Compound & Symmetry & Method & ΔE$_{f}$ [eV/atom] & observed \\
\hline
PbVO$_{2}$(SeO$_{3}$)F & Pbca, no. 61 & r2SCAN0 & -1.84 & - \\
Cs$_{2}$HgCl$_{4}$ & Pnma, no. 62 & HSE06, corrected for spin-orbit coupling & -1.56 & - \\
OsSe$_{2}$ & Pa$\bar{3}$, no. 205 & r2SCAN+D4 & -0.30 & formation enthalpy = -120.1 kJ/mol (298.15 K) \\
B2 HfRu & Pm-3m & vdW-DF2 & -0.81 & formation enthalpy = -184 kJ/mol (by calorimetry) \\